How well do first-principles methods describe Pb3FeF9·H2O (P-1)?

### Volume
| source | value | notes |
|---|---|---|
| r2SCAN+U | 13.39 Å³/atom | calculated |
| measured | 13.47 Å³/atom | 293 K, diffraction |